With PET-OMat-S (machine-learned potential), we obtain for Ge2Ga2Te5 (No. 164) (remark: doubtful: it includes the strain energy of another functional's geometry) an E_f of -0.13 eV per atom.
Calculations on W2VCN2 (No. 156) with PET-MAD-S 1.6 (machine-learned potential) (remark: without LO-TO splitting) yield a highest optical phonon frequency at Γ of 656 1/cm.
Calculations on an isolated sheet of TiSeTe with r2SCAN meta-GGA yield a N(E) within ~0.2 eV of EF of 0.315 states/eV per atom.
Calculations on Sn2GePb2 (No. 160) with MACE-MPA-0 (machine-learned potential) yield an E_f of 0.17 eV per atom.
With DFT (PBEsol), we obtain for ZnNaO4 (No. 10) (uniaxially strained by -0.75% along [010]) a largest Zn–ligand distance in the first coordination shell of 2.103 Å and a mean ε_trans of 0.229 %.
With DFT (PBEsol), we obtain for AlIn2As3 (No. 156) a V/N of 26.4 Å3/atom.
Calculations on tetragonal LaOF with HSE06 hybrid DFT yield a calculated lowest direct bandgap of 6.609 eV.
With DFT (PBEsol), we obtain for thiospinel Co2NiS4 an E_f of -0.60 eV per atom.
With GW (G0W0 from PBE), we obtain for Ga2PAs (No. 156) a calculated band gap of 1.56 eV. When Ga2PAs (alloy, F-43m) is measured, the band gap is 2.0 eV (300 K).
Calculations on 8H-ZnS (P63mc) with DFT (PBE) yield a calculated band gap of 2.16 eV. Measurements on it find a band gap of 3.83 eV (8H).
With MACE-MPA-0 (machine-learned potential), we obtain for Cu9RhPt2 (No. 123) a V/N of 12.9 Å3/atom.
Calculations on GeSiC2 (No. 187) (at 2 gigapascals) with PBE+D2 yield a V/N of 13.7 Å3/atom.
Calculations on NbTaHf2C4 (No. 12) (-1.5% equibiaxial strain in (001)) with MACE-MPA-0 (machine-learned potential) yield a total energy per atom referenced to zero strain of 12.10 meV per atom and a mean in-plane stress (negative in compression) of -11.19 GPa.
Calculations on RbCs2Br3 (No. 139) (at the lattice parameters of Cs2RbCl3) with PBE+D3(BJ) yield a calculated lowest direct bandgap of 4.532 eV.
Calculations on Cd5S3Se2 (R3m) with Stillinger-Weber (force field) yield a V/N of 25.9 Å3/atom.
Calculations on 6H-SiC (No. 186) (initial space group P63mc) with non-SCC DFTB (tight binding) yield a V/N of 10.5 Å3/atom. Experimentally, it has a volume of 10.36 Å³/atom (6-layer polytype, diffraction).
Calculations on Sn2Ni5Pd (No. 25) (at the lattice parameters of PdAg5Sn2) with rSCAN yield a N(E) within ~0.2 eV of EF of 0.969 states/eV per atom, a DOS spin polarization near EF of -46.70 % and a largest local magnetic moment (spin contribution) of 0.735 Bohr magnetons.
Calculations on HgCd4S5 (No. 8) with DFT (PBEsol) yield a calculated band gap of 0.65 eV.
With MACE-MPA-0 (machine-learned potential), we obtain for VNb3N4 (No. 221) an E_f of -0.94 eV per atom.
Calculations on Ni2GeSi (No. 31) (+2% equibiaxial strain in (010)) with DFT (PBEsol) yield a largest Ni–ligand distance in the first coordination shell of 2.787 Å and an εzz (z normal to the (010) plane) of -1.718 %.
Calculations on NiBr3 (No. 148) with r2SCAN meta-GGA yield a largest local magnetic moment (spin contribution) of 0.958 Bohr magnetons.
Calculations on CaYGaO4 (I4mm) with DFT (PBEsol) yield a directional harmonic mean hole mass ⟨1/mh*⟩⁻¹ of 1.401 mₑ.
With DFT (PBEsol), we obtain for Al4P2AsSb (No. 25) (uniaxially strained by -1.5% along [001]) (remark: without LO-TO splitting) a highest optical phonon frequency at Γ of 402 1/cm.
Calculations on Cd3TeS2 (No. 36) (uniaxially strained by +2.4% along [100]) with DFT (PBEsol) yield a total energy per atom referenced to zero strain of 2.071 meV per atom and a uniaxial stress (tension positive) of 1.063 GPa.
With LAK, we obtain for an isolated sheet of SnBa3O4 (uniaxially strained by -1% along a shortest lattice vector) (remark: doubtful) an E_vac − E_VBM of 3.67 eV.
Calculations on Ru2WTa (No. 47) with PET-OMat-S (machine-learned potential) yield an E_f of -0.06 eV per atom.
Calculations on Mo3NbS8 (No. 187) with rev-vdW-DF2 yield a V/N of 18.2 Å3/atom.
Calculations on ZnPd2Ti (No. 225) with PET-OMAD-S (machine-learned potential) yield an E_f of -0.60 eV per atom.
With optB88-vdW, we obtain for TaSbI (No. 156) a N(E) within ~0.2 eV of EF of 0.723 states/eV per atom and an average Fermi velocity of 4.108 10⁵ m/s.
Calculations on TiNb2HfO8 (No. 6) with SevenNet-0 (machine-learned potential) yield an E_f of -2.86 eV per atom.
With DFT (PBE), we obtain for S (No. 154) (remark: doubtful) an electron band mass of 1.67 mₑ.
Calculations on Mo2Ta2HfC5 (No. 12) (sheared by +3% between the [100] and [010] axes) with DFT (PBE) yield a nearest-neighbor distance averaged over all atoms of 2.173 Å, a minimum distance from Mo to its nearest neighbors of 2.153 Å and a largest Mo–ligand distance in the first coordination shell of 2.344 Å.